DFT results

Nb₂BiSbS₄ [P3̄m1, trigonal], biaxial ε∥ = +1%, (0001) plane by LDA → computed electronic band gap 0.00 eV
Bi₂Sb₂Se₃Te₃ [Pm, monoclinic], biaxial ε∥ = -1.5%, (001) plane by PET-MAD-S 1.6+D3(BJ) (machine-learned potential) → elastic strain energy 2.630 meV/atom, average in-plane stress (tensile positive) -0.918 GPa
Cs3NbO8 [I-42m] by PBEsol (remark: without LO-TO splitting) → highest phonon wavenumber at q = 0 (without LO–TO splitting) 909 cm-1; vs measured: highest zone-centre phonon = 835 cm⁻¹ (powder, room-temperature Raman)
Ge₂SSe [R3̄m, rhombohedral], pressure: 2 GPa by GW (G0W0 from PBE) (remark: doubtful: the gap is so narrow that the bands may be crossed or inverted) → computed electronic band gap 0.07 eV; vs measured: Ge2SSe (alloy, Pnma) at ambient pressure: band gap = 1.38 eV (polarised absorption and photoreflectance)